Computed values

Compound, Symmetry, System, Functional, Remark, Result, measured
CN5TaV5, P3m1, -, PET-OMAD-S (machine-learned potential), without LO-TO splitting, highest optical phonon frequency at Γ 709 cm-1, -
HgNi2Si, P4/mmm, at 12 GPa, LDA, -, computed energy gap 0.0 eV, -
ordered W0.5Mo0.5N, P-3m1, +1% biaxial strain in the (0001) plane, MACE-MPA-0 (machine-learned potential), -, atomic volume 10 A^3/atom, -
Ba2O9SrTi3, Pmm2, -, PBEsol, doubtful: it includes the strain energy of another functional's geometry, ΔEf -3.2 eV atom⁻¹, -
KLaNb2O6, P4/mmm, -, r2SCAN, doubtful: it includes the strain energy of another functional's geometry, ΔEf -2.9 eV atom⁻¹, -
ordered Ge0.5Si0.5O2, C2, -, rigid-ion Morse (force field), -, atomic volume 18 A^3/atom, -
FeSe, F-43m, -, rev-vdW-DF2, not the ground state, density of states N(E) averaged over approximately EF ± 0.2 eV 0.871 states/eV per atom; average Fermi velocity 4.057 10⁵ m/s; near-EF spin polarization 20.37 %; maximum local spin moment 0.623 Bohr magnetons; Drude plasma energy ħω_p averaged over directions 4.904 eV; ρ0λ averaged over transport directions 10.26 10⁻¹⁶ Ω m², "FeSe (P4/nmm): plasma energy 1.36 eV (film, in the basal plane, 300 K, infrared conductivity)"
Li2NbO6Ta, R-3, +1.12% shear strain between [11-20] and [1-100], PBE, -, total energy per atom referenced to zero strain 0.455 meV per atom; τ_shear 1.199 GPa, -
EuN2Sn, P3m1, "+1.6% biaxial strain in the (0001) plane, other dimensions held", PBE, -, average Fermi velocity 0.858 10⁵ m/s; maximum local spin moment 6.333 Bohr magnetons; total energy per atom referenced to zero strain 5.013 meV per atom; avg. in-plane stress (+ = tension) 2.842 GPa, -
O8Si2SnTi, Pmmm, -, PBE, -, computed energy gap 1.5 eV, -
GaInSeTe, P4/mmm, -, r2SCAN, -, density of states N(E) averaged over approximately EF ± 0.2 eV 0.315 states/eV per atom; average Fermi velocity 9.470 10⁵ m/s, -
CdZnSe2, P3m1, at 4 GPa, Stillinger-Weber (force field), -, atomic volume 24 A^3/atom, -
C3N3Nb4Zr2, P3m1, -, PBE, -, atomic volume 11 A^3/atom, -
α-GaN, -, -, AM05, -, isotropic shear modulus μ (Hill approximation) 109.3 GPa; Young's modulus E in the Hill approximation 274.3 GPa; single-crystal elastic constant C11 345.1 GPa; single-crystal elastic constant C12 123.9 GPa; single-crystal elastic constant C13 89.14 GPa, "shear modulus 123 GPa (isotropic average of measured elastic constants), Young's modulus 295 GPa (nanoindentation), C11 390 GPa (wurtzite, single crystal, bulk), C12 145 GPa (wurtzite), C13 106 GPa (wurtzite, single crystal, bulk)"
NiCu2Al, Cmmm, -, PET-OMat-S (machine-learned potential), -, ΔEf -0.2 eV atom⁻¹, -
O3W, P4/nmm, +1.6% biaxial strain in the (001) plane, LDA, -, total energy per atom referenced to zero strain 9.926 meV per atom; avg. in-plane stress (+ = tension) 7.887 GPa, -